Simulation summary

HLuO2 [I4/m] by r2SCAN => K_0 74 GPa
yttrium beryllium carbide (Y6BeC5) [P63/mcm] by r²SCAN+rVV10 => atomic volume 17.3 Å^3/atom
potassium sodium lanthanum oxide (K3NaLa4O8) [R3m] by r2SCAN => calculated energy band gap 3.17 eV
holmium zirconium rhenium silicide (Ho2ZrRe2Si3) [Cmcm] by r2SCAN => modulus of rigidity 70 GPa, tensile modulus 180 GPa
C2Hg4N2Zr5 [P3m1] by r2SCAN => density 10.09 g/cm^3, decomposition energy (negative if stable) 65 meV per atom, E_coh per atom 5.18 eV/atom, DOS(E_F) 0.31 per eV per atom
kagome FeSn by r2SCAN => modulus of rigidity 53 GPa, tensile modulus 134 GPa
NaP2S6Y [C2] by r²SCAN+rVV10 => density 2.58 g/cm^3, decomposition energy (negative if stable) 47 meV per atom, E_coh per atom 4.14 eV/atom
thorium aluminum carbide (ThAl4C4) [P4/n] by r2SCAN => modulus of rigidity 111 GPa, tensile modulus 270 GPa
Li4Sr2CaSi2N6 [Cm] by an estimate of Ce³⁺'s light (PBEsol ΔSCF and a learned potential's force constants) => estimated Ce³⁺ Stokes shift 0.44 eV, predicted full width at half maximum of each of the two Ce³⁺ emission sub-bands at 300 K 274 meV
Ag2CuAsS4 [I-4] by HSE06 => calculated energy band gap 1.34 eV
AsCa3NaSe3Zn [P4/nmm] by r²SCAN+rVV10 => net magnetic moment μ 0.00 μB/atom
intermetallic LaNi4Rh [Cmmm], point defect H_i by r2SCAN (remark: in a cell of 12 atoms) => binding energy of a single interstitial H atom 0.23 eV, relaxation volume of one H interstitial 2.2 Å3
natrotantite (Na2O11Ta4), treated as non-magnetic by r²SCAN+U => modulus of rigidity 57.6 GPa, tensile modulus 155 GPa
fcc Fe [Fm-3m], interstitial H by r2SCAN (remark: in a cell of 8 atoms) => binding energy of a single interstitial H atom -0.08 eV, relaxation volume of one H interstitial 1.4 Å3
Ga5NO6 [C2/m] by G0W0 with the Bethe-Salpeter equation (from r²SCAN) => calculated G0W0+BSE optical gap 4.07 eV, lowest zero-momentum exciton energy E_X (G0W0/BSE) 4.10 eV, calculated exciton binding energy E_b accounted for in the optical band gap 0.21 eV
AsCdPSn [I212121] by HSE06 => calculated lowest direct bandgap 0.75 eV